Simulation summary

We ran PBE+D4 on Na3As-type Rb₃As (space group #194) (under biaxial strain of +2% in the (0001) plane) and found that its E_strained − E_unstrained is 3.034 meV per atom and its mean in-plane stress σ∥ (positive = tensile) is 0.487 GPa. When WMoS2Se2 (space group Pm) is calculated with vdW-DF-cx, the reciprocal of the direction-averaged inverse hole effective mass is 0.776 mₑ. When O2 Sn1 (space group #186) is calculated with HSEsol, the calculated Eg (direct) is 3.038 eV. Measurements on O2 Sn1 (tetragonal, P42/mnm) find a band gap of 3.6 eV. When a freestanding sheet of S2 W1 is calculated with Stillinger-Weber (force field) (remark: without LO-TO splitting), the highest phonon wavenumber at q = 0 (without LO–TO splitting) is 486 cm-1. When K2 O2 Pd1 (space group #71) is calculated with PW91, the V/N is 17.8 A^3/atom. When S3 Se2 Zn5 (space group #119) is calculated with GGA-PBEsol, the ΘD (elastic) is 317.4 K. When HgBrI (space group P-4m2) is calculated with LDA, the calculated energy band gap is 0.73 eV. In experiments on HgBrI (alloy, Cmc21), the band gap is 2.7 eV (approximate absorption edge from UV-vis diffuse reflectance). We ran PBE0@PBE on Al1 Ga3 N4 (space group #156) and found that its calculated Eg (direct) is 4.318 eV. Experiment gives Al1 Ga3 N4 (alloy, P63mc) a band gap of 3.95 eV (film, 106 nm, 300 K, spectroscopic ellipsometry). We ran GGA-PBE on O4 Si1 Ti1 (space group #65) (under uniaxial strain of -2.25% in the [100] direction, other dimensions fixed) and found that its avg. NN distance rNN is 1.817 Å, its d_min(Ti–first shell) is 1.910 Å and its distance from titanium to the furthest atom in its first coordination sphere is 2.014 Å. We ran SevenNet-0 (machine-learned potential) on Ge1 Ni1 Pd1 Si1 (space group #6) (under biaxial strain of +3% in the (001) plane) (remark: doubtful: it relaxed to a cell whose proportions differ from the given one's by over 8%) and found that its V/N is 14.5 A^3/atom. We ran SevenNet-l3i5 (machine-learned potential) on Al1 Li1 O6 Sn2 (space group #25) (remark: without LO-TO splitting) and found that its highest phonon wavenumber at q = 0 (without LO–TO splitting) is 893 cm-1. We ran GGA-PBEsol on C6 Si5 Sn1 (space group #156) (pressure: 4.5 GPa) and found that its lowest optical-branch frequency at the BZ center (negative for an imaginary mode) is 88.94 cm-1. We ran MACE-MPA-0 (machine-learned potential) on NiPdSi2 (space group P21/m) and found that its V/N is 13.4 A^3/atom. When Ag1 Zr2 (space group #139) is calculated with GGA-PBE, the lowest optical-branch frequency at the BZ center (negative for an imaginary mode) is 112.5 cm-1. When a freestanding sheet of Mo2 Se1 Te3 (uniaxially strained in-plane by -0.5%, normal to a shortest lattice vector) is calculated with HSE, the calculated Eg (direct) is 1.776 eV. We ran PET-MAD-S 1.6 (machine-learned potential) on Cu3 Mg1 Pd1 V3 (space group #99) and found that its lowest optical-branch frequency at the BZ center (negative for an imaginary mode) is 112.9 cm-1. We ran PET-OMat-S (machine-learned potential) on Pb2SeTe (space group P3m1) and found that its lowest optical-branch frequency at the BZ center (negative for an imaginary mode) is 29.53 cm-1. When 2H-BaMnO3 (space group P63/mmc) is calculated with r²SCAN (remark: without LO-TO splitting), the highest phonon wavenumber at q = 0 (without LO–TO splitting) is 683 cm-1. Experiment gives it a highest zone-centre phonon of 660 cm⁻¹ (300 K, Raman scattering). We ran LAK on rocksalt BaSe (space group #225) (pressure: 1 GPa) and found that its V/N is 37.3 A^3/atom. Experiment gives BaSe (Fm-3m) at ambient pressure a volume of 35.94 Å³/atom (diffraction). We ran GGA-PBEsol on Nb1 O4 V1 (space group #109) (keeping the TiVO₄ lattice) and found that its avg. NN distance rNN is 1.908 Å and its Nb-site bond length averaged over the 6 nearest neighbours is 1.964 Å. We ran PET-OMat-S+D3(BJ) (machine-learned potential) on Mo1 S8 W3 (space group #25) (under biaxial strain of -1.5% in the (010) plane) and found that its V/N is 17.2 A^3/atom. When a sheet of Ti2Se3S (+1.5% biaxial strain in its plane) is calculated with HSE, the calculated energy band gap is 1.49 eV. When MgPbZn2Te4 (space group P-4m2) is calculated with MACE-MPA-0 (machine-learned potential), the lowest optical-branch frequency at the BZ center (negative for an imaginary mode) is 17.37 cm-1. When Au4 Cl1 N1 (space group #119) (pressure: 4 GPa) is calculated with r²SCAN, the V/N is 17.9 A^3/atom. When a freestanding sheet of Bi1 I1 O1 is calculated with LDA, the E_vac − E_CBM is 4.88 eV. We ran r2SCAN+D3(BJ) on VTi3Si4 (space group Pmmm) and found that its V/N is 13.7 A^3/atom. We ran GGA-PBE on Ag1 B2 Li1 Si2 (space group #164) and found that its V/N is 13.7 A^3/atom. When CuAlCl2Br2 (space group Cm) is calculated with PET-MAD-S 1.6+D3(BJ) (machine-learned potential) (remark: without LO-TO splitting), the highest phonon wavenumber at q = 0 (without LO–TO splitting) is 382 cm-1. When 4H-Ge (under biaxial strain of +1% in the (0001) plane) is calculated with HSE (remark: doubtful: the step to a band edge, which was taken from another method's bands, may not hold here), the calculated Eg (direct) is 0.263 eV. We ran MACE-MPA-0 (machine-learned potential) on GeBi2Te4 (space group I-4m2) and found that its lowest optical-branch frequency at the BZ center (negative for an imaginary mode) is -89.49 cm-1. We ran MACE-MPA-0+D3(BJ) (machine-learned potential) on O6 Sc2 Sn1 Zn1 (space group #187) and found that its bulk modulus B0 is 152 GPa. When As1 Fe1 Si1 (space group #216) is calculated with GGA-PBE, the V/N is 14.6 A^3/atom.